CoScSi2Ti (C2/m), ε_biax = +1% in the (100) plane | r2SCAN | volume per atom: 15.0 Å³/atom
Gd2O6W (I-42m) | PBEsol | harmonic average of the effective mass of holes over crystal directions: 2.393 m₀ | highest spin moment of any atom: 6.784 μB
La5Sb8Y3 (R-3m), ε_biax = +1.5% in the (0001) plane | PET-OMAD-S (machine-learned potential) | E_strained − E_unstrained: 1.514 meV/atom | average in-plane stress (tensile positive): 0.442 GPa
HfO4W (C2/m) | PBEsol | formation energy per atom: -2.61 eV atom⁻¹
ZnO (P3m1), +2.4% uniaxial strain along [11-20] | PET-MAD-S 1.6 (machine-learned potential) | volume per atom: 11.9 Å³/atom; vs experimental value: unstrained ZnO (P63mc): volume = 11.80 Å³/atom (diffraction)
InCrGaF6 (C2) | HSE06 | G_VRH: 11.35 GPa | polycrystalline Young's modulus (Hill): 30.04 GPa | highest spin moment of any atom: 3.361 μB | ν (Hill average): 0.324 | longitudinal sound speed in the polycrystalline material: 3.404 km s⁻¹ | transverse sound velocity vt of the polycrystalline aggregate: 1.739 km s⁻¹
BrLiO2 (P42/ncm), ε_biax = +1.2% in the (001) plane | SCAN | computed Eg^dir: 1.973 eV
anti-CdCl2-type Cs2O (R-3m), ε_biax = +3% in the (0001) plane | PBE0@PBE | computed band gap Eg: 2.88 eV; vs experimental value: unstrained Cs2O (R-3m): band gap = 2.0 eV
CdBr2, sheet | r2SCAN (remark: without LO-TO splitting) | highest optical phonon frequency at Γ: 181 1/cm
C2H8FN4O4P (Cc), -2.4% strain applied along the [001] axis | HSE06+BSE | Eb^exc of the direct-exciton ground state: 2.995 eV | optical gap (lowest bright exciton): 4.816 eV | refractive index n at 589 nm with electron-hole interaction: 1.700
C6H28N6S6Ge2 (P-1) | PBEsol | minimum optical phonon frequency ω_min at the Γ point (imaginary modes negative): 43.85 1/cm | ε∞ (isotropic average): 3.444 | n_avg (long-wavelength limit, mean over directions): 1.856
ordered Cd0.6Zn0.4S0.2Te0.8 (Cm) | PBEsol | computed Eg^dir: 0.692 eV
AgAu5Sb (P4/mmm) | r2SCAN | DOS near EF (about ±0.2 eV): 0.392 states/eV per atom
CoNi2InSb (P-6m2), -1.5% uniaxial strain along [1-100] | r2SCAN | lattice parameter a: 4.103 angstrom | unit-cell parameter c: 5.161 angstrom | calculated density: 9.005 g cm⁻³ | nearest-neighbor distance averaged over all atoms: 2.466 angstrom | minimum first-shell distance around In: 2.581 angstrom | first-shell In bond distance (max.): 2.733 angstrom
TiP-type AsHf | LDA | computed band gap Eg: 0.00 eV
Fe3Se2 (Cmcm) | PBEsol | formation energy per atom: -0.02 eV atom⁻¹
CNNa (R3m) | RPA@r²SCAN | formation energy per atom: -0.28 eV atom⁻¹; vs experimental value: CNNa (Fm-3m): formation enthalpy = -87.5 kJ/mol (298 K)
FeRu3 (Pmm2) | LDA | DOS near EF (about ±0.2 eV): 0.946 states/eV per atom | Fermi-surface average of vF: 4.223 10⁵ m/s
C6H12N3OP (R3m) | HSE06+D3 | volume per atom: 7.9 Å³/atom; vs experimental value: volume = 7.89 Å³/atom (diffraction)
C6H10O6 (C2), at 4 GPa | TASK | harmonic average of the effective mass of holes over crystal directions: 2.166 m₀
ordered In0.5Ga0.5Bi (Pmm2) | MACE-MPA-0 (machine-learned potential) | energy relative to the I-42d ordering: 3.155 meV/atom
C6H5FN2S2 (P21/c) | DD-r²SCANH | computed Eg^dir: 5.401 eV
ordered Al0.75Ga0.25O (C2), under biaxial strain of +2% in the (001) plane, other dimensions fixed | LDA | computed band gap Eg: 2.33 eV
KSScSe (R3m) | SevenNet-l3i5 (machine-learned potential) | formation energy per atom: -1.70 eV atom⁻¹